Simulation summary

ScFeO$_{3}$ (space group Amm2); r²SCAN (remark: not the ground state); lowest q = 0 optical phonon frequency ν$_{opt}$ (minus sign if imaginary) 182.8 cm^-1
FrRbAg2Se2 (space group C2/m); r²SCAN; volume 31.7 Å^3/atom
Ga$_{2}$In$_{2}$AsSb$_{3}$ (space group R3m); MACE-MPA-0 (machine-learned potential); lowest q = 0 optical phonon frequency ν$_{opt}$ (minus sign if imaginary) 31.61 cm^-1
ordered Ga$_{0.4}$Al$_{0.6}$N (space group I4/mmm), external pressure of 4 GPa; PBE0; theoretical band gap E$_{g}$ 4.24 eV [experiment: Ga0.4Al0.6N (alloy, wurtzite, P63mc): band gap 4.72 eV (film, 295 K, optical transmission)]
Pd$_{6}$AgAu$_{3}$Sb$_{2}$ (space group Cm); GGA-PBEsol; elastic Debye temperature θ$_{D}$ 205.1 K
AlVO$_{4}$ (space group F$\bar{4}$3m); PBEsol+U (remark: doubtful); hole effective mass (harmonic mean over directions) 1.800 m₀
KRbMg$_{2}$As$_{2}$ (space group P4mm); GGA-PBEsol; stiffness matrix element C13 15.27 GPa; stiffness matrix element C33 35.62 GPa; stiffness matrix element C44 12.62 GPa; Poisson's ratio (Hill) 0.227; longitudinal wave speed c$_{L}$ in a polycrystal 3.933 km s⁻¹; v$_{t}$ (polycrystal) 2.337 km s⁻¹
TaNb$_{2}$TiN$_{4}$ (space group P3m1); HSE; density of states within about 0.2 eV of the Fermi energy 0.229 states/eV per atom
CaLa$_{2}$ZrO$_{6}$ (space group R$\bar{3}$); optB88-vdW; volume 14.9 Å^3/atom
Pb2Mg2SeSTe2 (space group Pm); HSE; average distance from the Mg site to its 6 nearest neighbors 2.882 Å
Hf$_{3}$NbCN$_{3}$ (space group I4mm); PET-OMat-S (machine-learned potential); lowest q = 0 optical phonon frequency ν$_{opt}$ (minus sign if imaginary) 121.2 cm^-1
LiTaRuSi (space group F-43m); HSE; theoretical band gap E$_{g}$ 1.14 eV
CaHe$_{2}$ZrF$_{6}$ (space group Fm$\bar{3}$m); MS2 (remark: doubtful: it includes the strain energy of another functional's geometry); formation energy from the elements -3.02 eV/atom
TiSiC$_{2}$ (space group Cm); GGA-PBEsol; electron band mass 0.61 m₀
Ir$_{2}$PdZn$_{4}$ (space group I4/mmm); HSE; bulk modulus B$_{0}$ 162 GPa
HgCd$_{4}$Se$_{2}$Te$_{3}$ (space group R3m); Stillinger-Weber (force field); lowest q = 0 optical phonon frequency ν$_{opt}$ (minus sign if imaginary) 29.57 cm^-1